Computed values

When TiTa2C2 (space group C2/c) is calculated with r²SCAN+DMFT at 600 K with a fixed double counting, the magnetic ions' share of the states at the poorer edge of the gap by DMFT, taken as 0 if there is no gap or a wide band sets it is 0.00 %. When an YbPtIn(10-11) slab (space group No. 189) is calculated with r²SCAN, the surface energy is 1.10 J/m2. When K2NaCl3 (space group No. 164) is calculated with diffusion Monte Carlo on cohesion (with LDA's fixed nodes), the cohesive energy by diffusion Monte Carlo is 3.36 eV per atom. When wolframite-type MgWO4 (space group P2/c) is calculated with G₀W₀@r²SCAN, before the exciton, the calculated band gap by G0W0, before the exciton is 5.38 eV. We ran G0W0 with the Bethe-Salpeter equation (from r²SCAN) on Cd2WMoO8 (space group I-4) and found that its calculated optical gap by G0W0 and the Bethe-Salpeter equation is 3.76 eV, its energy of the lowest direct exciton by G0W0 and the Bethe-Salpeter equation is 3.81 eV and its calculated binding energy of the exciton that the optical gap counts is 0.77 eV. When the (10-17) surface of NaCaBr3 (space group R-3) is calculated with r²SCAN, the surface energy is 0.19 J/m2. When Ca4MnO5 (space group I4/m) is calculated with r²SCAN+U, the volume is 13.2 Å³/atom. We ran r²SCAN on Mn5Ga2Si (space group No. 139) and found that its volume is 12.8 Å³/atom. We ran r²SCAN+DMFT at 600 K with a fixed double counting on CrTi2O5 (space group No. 2) (double counting: fixed, bands: r2scan, kelvin: 600) and found that its magnetic ions' share of the states at the poorer edge of the gap by DMFT, taken as 0 if there is no gap or a wide band sets it is 0.00 %. When rucklidgeite (PbBi2Te4) (space group R-3m) is calculated with HSE06, the calculated band gap is 0.78 eV. Experimentally, PbBi2Te4 (R-3m) has a band gap of 0.23 eV (an indirect gap, at 17 K, by angle-resolved photoemission, on a single crystal). We ran r²SCAN on Fe7Al (space group No. 225) and found that its largest atomic moment is 3.01 μB, its magnetisation is 2.25 T, its size of the spin polarisation at Fermi level is 64 % and its lead of parallel spins over the best other order is 105 meV per magnetic atom. We ran vdW-DF3-opt2 on Bi2OSe2 (space group No. 129) and found that its calculated band gap is 0.78 eV. We ran r²SCAN+rVV10 on half-Heusler ZrPdSn and found that its calculated band gap is 0.56 eV. When Sc3Te (space group No. 63) is calculated with r²SCAN, the volume is 23.7 Å³/atom. When KZnAsO4 (space group No. 82) is calculated with AFQMC on cohesion (with the RPA's size correction), the cohesive energy by AFQMC is 4.08 eV per atom and the share of the cohesive energy that comes from correlation is 44 %. We ran r²SCAN on CdSiS3 (space group No. 7) and found that its magnetic moment is 0.00 μB/atom. We ran r²SCAN on Mg5Au4Ge (space group No. 123) and found that its bulk modulus is 83 GPa. We ran HSE06 with spin-orbit coupling on Ag2HgGeO4 (space group Fmm2) and found that its calculated band gap is 0.73 eV. When BiAsTeSe2 (space group No. 160) is calculated with HSEsol, the formation energy is -0.21 eV/atom. We ran PBEsol+DMFT at 600 K with a fixed double counting, paramagnetic on Mn2CoPb (space group No. 44) and found that its paramagnet's gap by DMFT is 0.0 eV, its largest instantaneous local moment along one axis by DMFT is 3.69 μB and its paramagnet's largest lasting local moment along one axis by DMFT is 3.56 μB. When Mg6TiO8 (space group No. 225) is calculated with r²SCAN+rVV10, the volume is 9.9 Å³/atom. When MgAs2 (space group No. 33) is calculated with diffusion Monte Carlo on cohesion (with LDA's fixed nodes), the cohesive energy by diffusion Monte Carlo is 2.84 eV per atom. When Mg3MoN4 (space group No. 31) is calculated with HSE06, with r²SCAN's spin-orbit correction, the calculated band gap in the cell is 4.24 eV. We ran r²SCAN on CoHf2N2 (space group No. 139) and found that its largest atomic moment is 1.03 μB, its magnetisation is 0.157 T, its size of the spin polarisation at Fermi level is 80 % and its lead of parallel spins over the best other order is 18 meV per magnetic atom.